{"compound": "tetragonal Sb₂S₂Te", "space_group": "No. 109", "method": "MACE-MPA-0 (machine-learned potential)", "remark": "doubtful: it relaxed to a cell whose proportions differ from the given one's by over 8%; without LO-TO splitting", "maximum zone-center phonon frequency (no LO-TO splitting) [1/cm]": 327}
{"compound": "tetragonal Y₂ScInN₄", "space_group": "No. 119", "method": "PET-MAD-S 1.6+D3(BJ) (machine-learned potential)", "remark": "without LO-TO splitting", "maximum zone-center phonon frequency (no LO-TO splitting) [1/cm]": 471}
{"compound": "trigonal InGaSc₂N₄", "space_group": "No. 156", "method": "r²SCAN", "remark": "without LO-TO splitting", "maximum zone-center phonon frequency (no LO-TO splitting) [1/cm]": 673}
{"compound": "MgGeN2", "space_group": "R-3m", "method": "vdW-DF-C09", "remark": "without LO-TO splitting", "maximum zone-center phonon frequency (no LO-TO splitting) [1/cm]": 660}
{"compound": "Cu3Au-type MnPt₃", "system": "at 6 GPa", "method": "r²SCAN", "remark": "without LO-TO splitting", "maximum zone-center phonon frequency (no LO-TO splitting) [1/cm]": 223}
{"compound": "trigonal ScCu₂GaO₄", "space_group": "No. 164", "system": "-1.6% uniaxial strain along [0001]", "method": "GGA-PBEsol", "remark": "without LO-TO splitting", "maximum zone-center phonon frequency (no LO-TO splitting) [1/cm]": 771}
{"compound": "CuAu-ordered GaAs₀.₅Sb₀.₅", "space_group": "No. 115", "method": "PET-OMAD-S (machine-learned potential)", "remark": "without LO-TO splitting", "maximum zone-center phonon frequency (no LO-TO splitting) [1/cm]": 237}
{"compound": "tetragonal GeBiSbSe₄", "space_group": "No. 119", "method": "PET-OMat-S (machine-learned potential)", "remark": "without LO-TO splitting", "maximum zone-center phonon frequency (no LO-TO splitting) [1/cm]": 131}
{"compound": "YAgTe2", "space_group": "P-421m", "method": "GGA-PBEsol", "remark": "without LO-TO splitting", "maximum zone-center phonon frequency (no LO-TO splitting) [1/cm]": 177}
{"compound": "cubic RbSnBr₃", "space_group": "No. 221", "system": "-0.5% biaxial strain in the (111) plane", "method": "GGA-PBE", "remark": "without LO-TO splitting", "maximum zone-center phonon frequency (no LO-TO splitting) [1/cm]": 39}
{"compound": "triclinic PbSi₆C", "space_group": "No. 1", "method": "PET-OMat-S (machine-learned potential)", "remark": "without LO-TO splitting", "maximum zone-center phonon frequency (no LO-TO splitting) [1/cm]": 721}
{"compound": "sulvanite Cu₃NbS₄", "system": "+2% uniaxial strain along [001]", "method": "LDA", "remark": "without LO-TO splitting", "maximum zone-center phonon frequency (no LO-TO splitting) [1/cm]": 442, "experiment": "unstrained Cu3NbS4 (P-43m): highest zone-centre phonon 440 cm⁻¹ (infrared reflectivity)"}
{"compound": "GaAlNP", "space_group": "P3m1", "method": "SevenNet-0 (machine-learned potential)", "remark": "without LO-TO splitting", "maximum zone-center phonon frequency (no LO-TO splitting) [1/cm]": 408}
{"compound": "WMoN2", "space_group": "P-3m1", "method": "GGA-PBE", "remark": "without LO-TO splitting", "maximum zone-center phonon frequency (no LO-TO splitting) [1/cm]": 595}
{"compound": "cubic NiHg", "space_group": "No. 221", "method": "GGA-PBEsol", "remark": "without LO-TO splitting", "maximum zone-center phonon frequency (no LO-TO splitting) [1/cm]": 185}
{"compound": "hexagonal ordered Si₀.₅Ge₀.₅", "space_group": "No. 187", "method": "GGA-PBE", "remark": "without LO-TO splitting", "maximum zone-center phonon frequency (no LO-TO splitting) [1/cm]": 469, "experiment": "Si0.5Ge0.5 (diamond-type random alloy, Fd-3m): highest zone-centre phonon 490 cm⁻¹ (film, 300 K, Raman scattering)"}